Calculated properties

Calculations on Rb$_2$AgF$_5$ in P4/mmm (-1.5% [100] uniaxial strain) with DFT (PBEsol) yield a cell volume per atom of 19.4 A^3/atom.
Calculations on W$_2$Mo$_2$CrN$_5$ in P3m1 with PET-OMat-S (machine-learned potential) yield a cell volume per atom of 10.0 A^3/atom.
Calculations on MgCuSTe in P4/mmm (at 1.5 GPa) with hybrid DFT (HSE06) yield a cell volume per atom of 19.5 A^3/atom.
With DFT (PBEsol), we obtain for Ca$_2$Ni$_3$Ga in R-3m an elastic modulus C$_{33}$ of 166.4 GPa, an elastic modulus C$_{44}$ of 26.07 GPa, a VRH Poisson's ratio of 0.312, a longitudinal wave speed c$_L$ in a polycrystal of 5.075 km/s, an isotropic aggregate V$_S$ of 2.651 km/s and a Debye temperature Θ$_D$ from the average sound velocity of 352.5 K.
With PBE0, we obtain for B$_3$N$_2$P in Fmm2 a calculated minimum vertical band gap of 2.239 eV and a median photon energy hν for optical transitions of 7.277 eV.
With PET-MAD-S 1.6 (machine-learned potential), we obtain for Na$_2$CdGeS$_4$ in I-42m a Voigt–Reuss–Hill shear modulus of 9.27 GPa, a modulus of elasticity (Hill average) of 25.83 GPa, an elastic modulus C$_{11}$ of 48.79 GPa, an elastic modulus C$_{12}$ of 41.77 GPa, an elastic modulus C$_{13}$ of 29.27 GPa and an elastic modulus C$_{33}$ of 62.81 GPa.
Calculations on K$_3$AuS$_2$ in R32 with DFT (PBEsol) yield an average electron effective mass of 0.54 m₀.
Calculations on Ba$_4$Nb$_2$O$_9$ in P6$_3$/m with hybrid DFT (HSE06) yield a calculated minimum vertical band gap of 5.237 eV.
With PBE+U, we obtain for Co$_5$BiO$_8$ in R-3m a largest local spin magnetic moment μ$_{spin}$ of 2.690 μ_B.
Calculations on ordered NaSe$_{0.5}$S$_{0.5}$ in P6$_3$mc ((10-10)-plane biaxial strain: -1.6%) with DFT-LDA (remark: doubtful) yield a harmonic mean of the directional hole effective masses of 0.538 m₀.
With DFT (PBEsol), we obtain for Co$_4$Cu in I4/m a formation energy per atom of 0.09 eV atom⁻¹.
With DFT (PBEsol), we obtain for Rb$_2$SrCaAsP in Pm (+3% [100] uniaxial strain) a strain energy of 2.424 meV per atom and a σ (uniaxial, tension positive) of 0.760 GPa.
With DFT (PBEsol), we obtain for CsMnBr$_3$ in P6$_3$/mmc ((0001)-plane biaxial strain: +2%) (remark: not the ground state) a net magnetization of 1.00 μB/atom.
Calculations on Pb2STe in R-3m with DFT (PBEsol) yield a cell volume per atom of 29.2 A^3/atom.
With DFT (r2SCAN), we obtain for BeCd$_3$TeS$_3$ in Amm2 a formation energy per atom of -0.75 eV atom⁻¹.
Calculations on TaNi$_2$Al$_5$ in I4/mmm (pressurized to 6 GPa) with hybrid DFT (HSE06) yield an elastic modulus C$_{33}$ of 281.8 GPa, an elastic modulus C$_{44}$ of 127.3 GPa, a VRH Poisson's ratio of 0.248, a longitudinal wave speed c$_L$ in a polycrystal of 6.839 km/s, an isotropic aggregate V$_S$ of 3.962 km/s and a Debye temperature Θ$_D$ from the average sound velocity of 552.8 K.
With DFT (r2SCAN), we obtain for Mo2CrMn3 in R-3m a B$_0$ of 295 GPa.
Calculations on Ba$_3$NiNb$_2$O$_9$ in P-3m1 (-2.25% [11-20] uniaxial strain) with DFT (r2SCAN) yield an average transverse strain of 0.596 %.
Calculations on CaAu$_2$SiS$_4$ in I222 with hybrid DFT (HSE06) yield a formation energy per atom of -0.85 eV atom⁻¹.
With DFT (PBEsol), we obtain for Cs2KTiF6 in Fm-3m (-1.5% biaxial strain in the (111) plane) a cell volume per atom of 18.3 A^3/atom. Experimentally, unstrained Cs2KTiF6 (Fm-3m) has a volume of 18.93 Å³/atom (diffraction).
Calculations on Cd$_2$Be$_3$Se$_5$ in I-4m2 with DFT (PBEsol) yield a harmonic mean of the directional hole effective masses of 0.316 m₀.
Calculations on RhPtNiGa in F-43m (+2.25% biaxial strain in the (110) plane) with DFT (r2SCAN) yield an average in-plane stress (σ$_{xx}$ + σ$_{yy}$)/2 (tensile > 0) of 5.745 GPa.
Calculations on Cd$_3$S$_2$Te in P6$_3$mc with DFT (r2SCAN) yield a Voigt–Reuss–Hill shear modulus of 15.27 GPa, a modulus of elasticity (Hill average) of 41.70 GPa, an elastic modulus C$_{11}$ of 73.54 GPa, an elastic modulus C$_{12}$ of 42.93 GPa and an elastic modulus C$_{13}$ of 37.25 GPa.
With DFT (r2SCAN), we obtain for W$_6$CoPtNi$_4$ in Amm2 a cell volume per atom of 13.4 A^3/atom.